When W2Nb2Ge3Si5 (P4mm, tetragonal) is calculated with vdW-DF3-opt1, the volume is 14.6 Å³ per atom. When AgZn2InO4 (I-42m) is calculated with HISS, the volume is 13.6 Å³ per atom. We ran DFT-PBEsol on Mg3Zn2Cu (Cmmm) and found that its volume is 16.4 Å³ per atom. We ran DFT-HSE06 on InB3P2As2 (Amm2, orthorhombic) and found that its volume is 16.0 Å³ per atom. We ran DFT-HSE06 on Na2CuTaS4 (I-42m, tetragonal) and found that its volume is 24.4 Å³ per atom. When Al2PBi (I-42d, tetragonal) is calculated with DFT-HSE06, the volume is 25.5 Å³ per atom. We ran r2SCAN+rVV10 on Sc2C (R-3m, rhombohedral) and found that its volume is 17.6 Å³ per atom. We ran DFT-HSE06 on KS8 (I-4m2, tetragonal) and found that its volume is 31.1 Å³ per atom. When TiSTe (P-6m2, hexagonal) (P = 1.5 GPa) is calculated with r2SCAN+D3(BJ), the volume is 22.0 Å³ per atom. When anticotunnite Li2O is calculated with DFT-PBEsol, the volume is 7.6 Å³ per atom. When Li2O (Fm-3m) is measured, the volume is 8.18 Å³/atom (diffraction). When Zr2Sn (P4/nmm, tetragonal) is calculated with r2SCAN+D3(BJ)-ATM+SOC, the volume is 22.7 Å³ per atom. When NbCr3 (Immm, orthorhombic) is calculated with WC, the volume is 12.9 Å³ per atom.